Simulation summary

AuPd6Mn5 (Immm, orthorhombic) | r2SCAN | volume per atom: 15.0 Å^3/atom
KNb3O12Se2 (Pbcm, orthorhombic) | r2SCAN | volume per atom: 14.2 Å^3/atom
Pd4La3Ge4 (Immm, orthorhombic) | r2SCAN | volume per atom: 21.4 Å^3/atom
Ti3Zn3C (Fd-3m) | r2SCAN | volume per atom: 13.6 Å^3/atom
Cs2NpF8 (I4/mmm) | r2SCAN+U | volume per atom: 25.3 Å^3/atom
ordered NiAs0.5P0.5 (P2_1/c, monoclinic) | r2SCAN | volume per atom: 13.4 Å^3/atom
FeB4 (Immm, orthorhombic) | r2SCAN | volume per atom: 7.2 Å^3/atom; vs expt.: FeB4 (Pnnm): volume 7.28 Å³/atom (diffraction)
RuFeTe4 (P2/m, monoclinic) | r2SCAN | volume per atom: 22.2 Å^3/atom
Ba3InO (Pm-3m) | r2SCAN+rVV10 | volume per atom: 32.8 Å^3/atom
AlPtSr (P4/nmm, tetragonal) | r2SCAN | volume per atom: 23.5 Å^3/atom
KBrCl3 (P1, triclinic) | r2SCAN+rVV10 | volume per atom: 29.5 Å^3/atom
PtNiO4 (Cmmm, orthorhombic) | r2SCAN+U | volume per atom: 10.4 Å^3/atom
Ru2La2Si2B (C2/m, monoclinic) | r2SCAN | volume per atom: 19.6 Å^3/atom
V3Sc2Na3O12 (Ia-3d, cubic) | r2SCAN | volume per atom: 12.4 Å^3/atom
Zn3Cu5 (P4/mmm, tetragonal) | r2SCAN | volume per atom: 12.2 Å^3/atom
K3Rh3NpS8 (R-3m) | r2SCAN | volume per atom: 21.9 Å^3/atom